NaPt3Al in P6/mmm / DFT-r2SCAN / density 12.33 g/cm³ / mean distance to the nearest neighbour 2.604 Å / lattice constant a 5.459 Å / lattice constant c 6.627 Å / mean distance from the Al site to its 6 nearest neighbours 2.477 Å
ordered BaZrSe1.5Te1.5 in P-6m2, hexagonal / DFT-PBEsol / computed band gap 0.00 eV
NaAs (sodium arsenide) in P4/mmm, tetragonal, at the lattice parameters of NaSb / LDA+SOC / density of states within about 0.2 eV of the Fermi level 0.452 states/eV per atom / mean Fermi velocity 7.878 10⁵ m/s
MnAl2B6 (manganese aluminum boride) in R-3m, rhombohedral / DFT-PBE / net magnetic moment 0.11 μB/atom
Sr2PbTiO6 (strontium lead titanium oxide) in P4/mmm, tetragonal / DFT-PBEsol (remark: doubtful) / hole mass (harmonic mean over directions) 0.527 m_e
Si in Pm-3m, +1% biaxial strain in the (111) plane / r2SCAN+D3(BJ) / volume 15.9 Å³/atom; vs measured: unstrained Si (Fd-3m): volume = 20.02 Å³/atom (300 K, diffraction)
ordered Ba0.5Ca0.5ZrO3 in P4/mmm, tetragonal / DFT-PBEsol / computed smallest direct gap 3.448 eV
MnZnSe2 in P3m1, -1.6% biaxial strain in the (11-20) plane / BLYP / largest spin moment on one atom 4.289 μB / energy relative to the unstrained cell 3.487 meV/atom / mean in-plane stress, positive in tension -1.262 GPa